Computed values

We ran HSE06@PBE on Li2BaTa2O7 [I4/mmm] and found that its calculated bandgap energy is 4.03 eV. We ran DFT-PBEsol on Cd3Hg3SSe5 [P3m1] (remark: doubtful: it includes the strain energy of another functional's geometry) and found that its enthalpy of formation is -0.36 eV atom⁻¹. We ran PET-OMat-S (machine-learned potential) on ScOF [R-3m] and found that its average volume per atom is 11.2 Å3/atom. When ScOF (P21/c) is measured, the volume is 11.46 Å³/atom (diffraction). We ran DFT-PBE on HfTaC2 [R-3m] and found that its average volume per atom is 11.8 Å3/atom. When Al3Ni2 [R-3m, No. 166] (+3% biaxial strain in the (11-20) plane) is calculated with DFT-PBEsol, the average volume per atom is 13.8 Å3/atom. When HfGeSiO6 [P2, No. 3] is calculated with DFT-PBE, the average volume per atom is 18.4 Å3/atom. We ran PET-MAD-S 1.6 (machine-learned potential) on CuAu-ordered GaAlN2 and found that its enthalpy of formation is -1.16 eV atom⁻¹. When fcc Cu (+1% biaxial strain in the (001) plane) is calculated with DFT-PBEsol (remark: doubtful), the perpendicular strain ε⊥ along the (001) normal is -1.151 %. When Tc [Im-3m] is calculated with MACE-MPA-0 (machine-learned potential), the average volume per atom is 14.6 Å3/atom. In experiments on Tc (P63/mmc), the volume is 14.30 Å³/atom (diffraction). We ran DFT-PBE on Hf3Si3N8 [Pm] and found that its electron band mass is 0.53 m_e. We ran GW (G₀W₀@PBE) on CuLaC2O6 [R-3, No. 148] and found that its calculated bandgap energy is 2.93 eV. We ran DFT-PBE on GaBPSb [R3m] (remark: without LO-TO splitting) and found that its highest optical phonon frequency at Γ is 672 cm-1. We ran DFT-PBE on GaAlAsSb [R3m, No. 160] and found that its average volume per atom is 27.0 Å3/atom. We ran DFT (LDA) on AlGa3P4 [P-43m, No. 215] and found that its lowest optical phonon frequency at Γ (imaginary shown as negative) is 101.4 cm-1. We ran PET-OMat-S (machine-learned potential) on Sr2CuO4 [I4/mmm] (+3% uniaxial strain along [001]) and found that its E_strained − E_unstrained is 5.712 meV atom⁻¹ and its uniaxial stress σ (positive in tension) is 4.145 GPa. When H2MnFeO4 [Pmc21, No. 26] (at 4 GPa) is calculated with DFT-r2SCAN, the lattice parameter along the a axis is 3.021 angstrom, the unit cell dimension b is 4.477 angstrom, the cell length c is 9.687 angstrom, the theoretical density is 4.482 g/cm³, the nearest-neighbor distance averaged over all atoms is 1.380 angstrom and the distance from oxygen to the closest atom in its first coordination shell is 0.995 angstrom.